r²SCAN-L predicts that the zinc zirconium nitride ZnZr4N5 (Pmm2) has a net magnetic moment μ of 0.00 Bohr magnetons per atom.

r²SCAN+rVV10 predicts that the lithium mercury tin fluoride Li4HgSn3F18 (R-3) has a B_0 of 62 GPa.

DFT (PBEsol) gives intermetallic Mg5Rh2Pt4Tl (P4/mmm) a formation energy per atom of -0.59 eV atom⁻¹.

r2SCAN meta-GGA predicts that B10 In1 Nb2 S2 Ti4 (P-6m2) has a shear elastic modulus of 81 GPa and a modulus of elasticity of 206 GPa.

r2SCAN meta-GGA predicts that B23 H1 Nb11 V1 (P1) has an average volume per atom of 9.1 A^3/atom.

r2SCAN meta-GGA gives intermetallic Pt3Au (P-3m1) an average volume per atom of 15.8 A^3/atom.

r²SCANh predicts that Lu4Ta12O35S (P1) has a formation energy per atom of -3.22 eV atom⁻¹.

r²SCAN+rVV10 gives Cs1 Rb1 Si1 Te3 (P2/m) a net magnetic moment μ of 0.00 Bohr magnetons per atom.

r²SCAN+rVV10 gives SrLuGa3S7 (P31c) an average volume per atom of 23.0 A^3/atom.

a fit to the RPA's screening (on r²SCAN's bands) gives the cesium cadmium arsenide CsCdAs (P63/mmc) a screening wave vector of 1.08 Å⁻¹.

r2SCAN meta-GGA gives Cs1 O3 Sb1 (R-3) an average volume per atom of 20.0 A^3/atom.

HSE06 hybrid DFT predicts that Ag1 As1 O1 Th1 (P4/nmm) has a calculated E_g^dir of 0.69 eV and a calculated band gap including spin-orbit coupling of 0.22 eV.

r2SCAN meta-GGA gives C3 Hf1 N1 Ta1 Ti2(01-18) (R3m) (remark: on the second side of (01−18), with the saddle 0.20 eV below the gas) an activation barrier E_a for dissociative adsorption of NH3(g) calculated with the r2SCAN functional of 0.00 eV.

r2SCAN meta-GGA predicts that intermetallic Hf2MoAl3 (P63/mmc) has a formation energy per atom of -0.43 eV atom⁻¹.

r2SCAN meta-GGA gives intermetallic Nb3Ir (P4/mmm) a shear elastic modulus of 68 GPa and a modulus of elasticity of 184 GPa.

r²SCAN+U predicts that the (100) surface plane of nickel oxide NiO (Fm-3m) (on: cation) has an energy change upon CO adsorption on a metal or metalloid ion of -0.50 eV, an energy change upon H2O adsorption on a metal or metalloid ion of -0.61 eV and a CO adsorption energy minus H2O adsorption energy on a metal/metalloid cation of 0.11 eV.

r2SCAN meta-GGA predicts that Ti (P6/mmm) has a shear elastic modulus of 63 GPa and a modulus of elasticity of 157 GPa. In the lab, it shows a shear modulus of 60 GPa (polycrystal, resonant ultrasound) and a Young's modulus of 152 GPa (polycrystal, resonant ultrasound).

r2SCAN meta-GGA predicts that O7 Si2 Tl2 (C2/m) has a net magnetic moment μ of 0.00 Bohr magnetons per atom.

HSE06 hybrid DFT predicts that the hafnium zirconium oxide HfZrO4 (Pmma) has a calculated energy gap of 5.66 eV.

r²SCAN+rVV10 gives the cesium carbide Cs3C8 (R-3m) a surface energy for the energetically favored orientation and termination of 0.14 J m-2.

r2SCAN meta-GGA predicts that the cobalt nickel copper telluride Co3Ni2CuTe2 (P3m1) has a shear elastic modulus of 14 GPa and a modulus of elasticity of 37 GPa.

G₀W₀@r²SCAN (with r²SCAN's spin-orbit coupling added) predicts that Bi2 O1 S2 (P4/nmm) has a calculated lowest direct energy gap at the G0W0 level including spin–orbit interaction of 0.76 eV and a calculated G₀W₀+SOC gap difference E_g(direct) − E_g(fundamental) of 0.00 eV.

HSE06 hybrid DFT predicts that the zinc aluminum oxide Zn5Al18O32 (P-42m) has a mass per unit volume of 4.23 g/cc.

r2SCAN meta-GGA predicts that the barium lanthanum hafnium nitride BaLa6Hf14N21 (P-3) has a mass per unit volume of 11.01 g/cc, an E_hull (compound itself excluded from the hull) of 19 meV atom⁻¹, a cohesive energy of 6.93 eV atom⁻¹ and a N(E_F) of 0.27 per eV per atom.

r²SCAN+rVV10 predicts that Ag2 Cl2 Pt2 Sb4 Sr5 (R-3m) has a formation energy per atom of -1.32 eV atom⁻¹.

r2SCAN meta-GGA predicts that the actinium titanium oxide Ac2Ti3O9 (P-3m1) has a mass per unit volume of 6.82 g/cc and a cohesive energy of 6.87 eV atom⁻¹.

r2SCAN meta-GGA predicts that intermetallic Sr2NiCu (Amm2) has a net magnetic moment μ of 0.00 Bohr magnetons per atom.

HSE06 hybrid DFT predicts that Ba1 Na1 O6 Ta1 Ti1 (F-43m) has an average volume per atom of 12.4 A^3/atom.

r2SCAN meta-GGA gives Co3 Mn2 Ni1 Sb4 Ta2 (C2) a shear elastic modulus of 74 GPa and a modulus of elasticity of 189 GPa.

HSE06 hybrid DFT gives Bi2WO6 (P212121) a net magnetic moment μ of 0.00 Bohr magnetons per atom.

r²SCAN+rVV10 predicts that the cesium nickel germanide Cs2Ni3Ge5 (R-3m) has a formation energy per atom of -0.14 eV atom⁻¹.

HSE06 hybrid DFT gives the magnesium aluminum oxide MgAl2O4 (I41/amd) a calculated E_g^dir of 7.08 eV.